First-principles data

When Tl2Pt (I4/mcm) is measured, the volume is 21.58 Å³/atom (diffraction). When tetragonal Tl₂Pt in I4/mcm (compare: mixture) is calculated with LDA, the volume V calculated within the local density approximation (LDA) is 21.13 Å³ per atom and the E_f (LDA) is -0.095 eV per atom.
When R32 Ni3S2(21-31) on Cmcm BaCu4S3(011) is calculated with r2SCAN+rVV10 (remark: this method failed a lab check: work of separation), the ideal work of separation is 0.956 J/m².
We ran HSE06 with r2SCAN's spin-orbit shift on a vertical WSi₂N₄/SnS heterostructure of monolayers and found that its calculated E_g(bottom layer) is 2.13 eV and its calculated E_g(top layer) is 2.73 eV.
We ran r2SCAN on orthorhombic ZnLa₂O₄ in Pnma and found that its net spin moment is 0.00 Bohr magnetons per atom.